DFT results

Te2S4 (No. 12) was studied in HSE06, where its theoretical Eg (direct) equals 2.20 eV.
Within HSE06, HfCuNaS3 (No. 63) is found to have a theoretical bandgap of 1.6 eV. Measurements on HfCuNaS3 (Pnma) find a band gap of 1.5 eV (powder, diffuse reflectance).
TiCdN2(101) surface (No. 141) was studied in r2SCAN (remark: perhaps lowered by a distortion), where its specific surface energy equals 0.5 J/m2.
Within r2SCAN, BaCs2I4(11-20) surface (No. 148) is found to have a specific surface energy of 0.1 J/m2.
FeB3 (Pmn21) was studied in r2SCAN, where its mass density equals 4.96 g cm⁻³, its cohesive energy Ec equals 5.89 eV per atom and its total density of states (TDOS) at EF equals 0.164 per eV per atom.
Within r2SCAN+D4, S6O18 (P-1) is found to have a shear modulus of 8 GPa and an elastic modulus of 20 GPa.
Within r2SCAN+rVV10, ordered Hg0.5Cd0.5Se(110) surface (No. 122) is found to have an ionization potential of 5.7 eV.
Within r2SCAN, ordered V3As0.5P0.5 (No. 210) is found to have an E_form of -0.6 eV per atom.
Fe3Ag2CsF12 (No. 1) was studied in r2SCAN, where its E_form equals -2.3 eV per atom.
Within r2SCAN, Sr2Y2CP2 (R-3m) is found to have an E_form of -0.8 eV per atom.
Within r2SCAN+rVV10, Ga3Se4 (P2/c) is found to have a mass density of 4.91 g cm⁻³, a signed distance to the hull of all other phases (positive above) of 29 meV per atom and a cohesive energy Ec of 3.50 eV per atom.
Within r2SCAN, Rh2Y3Sb3(021) surface (No. 63) is found to have a work function Φ of 3.4 eV.
PdNiGe (No. 62) was studied in r2SCAN, where its average volume per atom equals 13 Å³ per atom.
Within r2SCAN+DMFT at 600 K with a fixed double counting, Ga3Pt6NiLi2 (No. 139) (double counting: fixed, bands: r2scan, kelvin: 600) is found to have a magnetic-ion contribution to the states at the poorer edge of the DMFT gap (0 if there is no gap or a wide band sets it) of 0.00 %.
AuCo3 (No. 49) was studied in r2SCAN, where its maximum on-site magnetic moment equals 2.08 μB, its magnetic polarization J equals 1.34 T, its abs(P(EF)) equals 67 % and its FM stabilisation energy against the most favourable competing order equals 25 meV per magnetic atom.
Rh2MnSi (Fm-3m) was studied in r2SCAN, where its net spin moment equals 1.2 Bohr magnetons per atom.
Within r2SCAN, PmUSn3 (P-1) is found to have an E_form of -0.5 eV per atom.
Within r2SCAN, Ni3Fe3LiSiP3 (No. 187) (remark: the magnetic order is undecided) is found to have a net spin moment of 0.2 Bohr magnetons per atom.
Co8Th3La(111) surface (No. 115) was studied in r2SCAN, where its specific surface energy equals 1.5 J/m2.
MoScAgO5 (No. 64) was studied in r2SCAN+rVV10, where its theoretical bandgap equals 2.3 eV.
Within r2SCAN, MnSe (No. 186) is found to have a shear modulus of 14 GPa and an elastic modulus of 40 GPa.
NbMnO4 (No. 9) was studied in r2SCAN+U, where its theoretical bandgap equals 0.2 eV.
Within r2SCAN+rVV10, Hg4Pd3 (No. 123) is found to have a net spin moment of 0.0 Bohr magnetons per atom.
VMg4O5 (No. 87) was studied in r2SCAN+U, where its average volume per atom equals 9 Å³ per atom.